Calculated properties

vdW-DF2 predicts that the (110) surface of CoNi3 (P4/mmm) (6.9 Å film) (remark: doubtful: it includes the strain energy of another functional's geometry) has a surface energy of 2.01 J/m².
r²SCAN+rVV10 predicts that the Cu_Si defect in Mg2SiO4 (magnesium orthosilicate) (Cmc21) (1 in 6) has a total magnetization of the cell of 1 μB and a largest on-site spin moment of 0.506 μB.
hybrid DFT (HSE06) predicts that NiRu2Mo3 (P-6m2) (remark: doubtful: it includes the strain energy of another functional's geometry) has an E_f of 0.18 eV/atom.
DFT (r2SCAN) gives IrCs2ClBr5 (I4mm) a magnetic moment of 0.11 Bohr magnetons per atom.
DFT (r2SCAN) gives a (001) film of Mg6Pt5Ag (about 14 Å thick ({101} on the underlying tetragonal axes), with Zn for the outermost Mg) a work function Φ of 4.74 eV.
DFT (PBEsol) gives the V_Sr[0] defect (12-fold site) in La3Sr3Si4 (C2) (30-atom cell, from the pure elements) a formation energy E_f of 1.68 eV.
SCAN gives Cd substituting for Sb in α-Cs3Sb2Cl9 (P-3m1) (25% Cd) (remark: doubtful) a total magnetization of the cell of 0.231 μB and a largest on-site spin moment of 0.031 μB.
HISS gives W8V(100) (I4/mmm) (4.7 Å film) (remark: doubtful: it includes the strain energy of another functional's geometry) a surface energy of 4.73 J/m².
r²SCAN+SOC gives the (101) surface of PdSe (P42/mmc) (12.7 Å film) (remark: doubtful: it includes the strain energy of another functional's geometry) a surface energy of 0.56 J/m².
hybrid DFT (HSE06) predicts that a (010) slab of BiNbO4 (bismuth niobate) (C2/c) (5.6 Å film) has an average nearest-neighbor distance of 1.905 Å, a z_max − z_min of the slab's atomic positions of 4.777 Å and a minimum nearest-neighbour distance of 1.774 Å.
hybrid DFT (HSE06) gives the Hf_Bi defect in a sheet of Bi2NiF8 (1 in 6) (remark: not the ground state) a calculated occupied-unoccupied gap of 1.395 eV, a total magnetization of the cell of 5 μB and a largest on-site spin moment of 1.800 μB.
DFT (r2SCAN) predicts that a neutral Hf-on-Zr antisite (next to 2 C and 4 N) in Hf3Zr3CN3 (P1) (30-atom cell, from the pure elements) has a formation energy E_f of 0.10 eV.
rVV10 gives the Rh_In defect (site 2 of 2) in In3Te4 (R-3m) (1 in 12) a substitution energy E_sub of -0.05 eV.
hybrid DFT (HSE06) gives the P_Zn defect in LN-type zinc metastannate (1 in 8) (remark: doubtful: it includes the strain energy of another functional's geometry) a substitution energy E_sub of 3.54 eV.
DFT (PBEsol) predicts that NiPd3PtFe5(110) (P4mm) (5.6 Å film) has a density of states within about 0.2 eV of the Fermi energy of 0.887 states/eV per atom, a spin polarisation near the Fermi level of -65.62 % and a largest on-site spin moment of 3.180 μB.
DFT (r2SCAN) predicts that the N_C defect (next to 3 Hf and 3 Ta) in Ta2HfV2C5 (R3m) (1 in 20) has a substitution energy E_sub of -1.28 eV.
DFT (PBEsol) gives the Re_Mg defect in akimotoite (magnesium metasilicate) (1 in 14) (remark: doubtful: differences from other cells or methods may come from unequal k-meshes, smearings or other settings) a largest on-site spin moment of 0.569 μB.
DFT (r2SCAN) gives the In_Ca defect in tetragonal calcium chloride (1 in 8) a cell parameter a of 6.410 Å, a c lattice constant of 4.172 Å, a mean distance between the dopant and its 6 nearest neighbours of 2.763 Å and a relative variation of the volume per atom of 0.354 %.
hybrid DFT (HSE06) predicts that ZnHg2Te3(100) (I-4m2) (6.7 Å film) has a CBM depth below vacuum of 3.77 eV.
PET-MAD-S 1.6+D3(BJ) (machine-learned potential) gives the V_Zr[0] defect in ordered ZrBr2.5Cl0.5 (Amm2) (32-atom cell, from the pure elements) a formation energy E_f of 1.68 eV.
DFT (PBEsol) gives a neutral Sn-on-Cr antisite in Cr4SnSe8 (F-43m) (26-atom cell) a mean outward relaxation of the nearest neighbours around the defect of 0.203 Å and a maximum displacement of a host atom from its unrelaxed position of 0.259 Å.
DFT (r2SCAN) gives pseudolyonsite (copper(II) orthovanadate) (remark: not the ground state) a cell parameter a of 6.224 Å, a cell length b of 7.937 Å, a c lattice constant of 6.437 Å and a conventional-cell β of 110.3 °. Experimentally, it has a = 6.253, b = 8.002, c = 6.377 Å (powder X-ray diffraction, on the paper's own axes).
SevenNet-0 (machine-learned potential) gives the V_Ag[0] defect (11-fold site) in In3Ag3Ni4 (P-3m1) (30-atom cell, from the pure elements) a formation energy E_f of 0.68 eV.
TPSS predicts that the V_N[0] defect (next to 3 Al and 1 Ga) in AlGa2N2P (P3m1) (24-atom cell) has a density of states within about 0.4 eV of the Fermi energy of 0.172 states/eV per atom.
hybrid DFT (HSE06) gives ZnAgPS2O2 (C2) an E_f of -1.12 eV/atom.
r²SCAN+D3(BJ) gives W3Se3S2Te (Cm) an E_f of -0.63 eV/atom.
DFT (PBEsol) gives MgBa5(110) (C2/m) (8.3 Å film) a density of states within about 0.2 eV of the Fermi energy of 1.776 states/eV per atom.
DFT (LDA) gives SnSr3BaS5 (Cm) a cell volume per atom of 26.5 Å³ per atom.
hybrid DFT (HSE06) predicts that a 2D slab of GeO (germanium monoxide) (Pmn21) (1 layer) has a calculated E_g (direct) of 3.916 eV.
DFT (r2SCAN) predicts that ordered Mg0.2Cd0.8Te(11-20) (R3m) (4.6 Å film) has a surface energy of 0.25 J/m².
DFT (r2SCAN) gives the V_Sn[0] defect (site 2 of 2) in ordered Sn0.125Si0.375Ge0.5 (Pm) (32-atom cell) a mean outward relaxation of the nearest neighbours around the defect of -0.264 Å and a maximum displacement of a host atom from its unrelaxed position of 0.525 Å.
PBEsol+DMFT predicts that AlNi2Hf2Sb (I-42d) has a calculated band gap of 0.45 eV.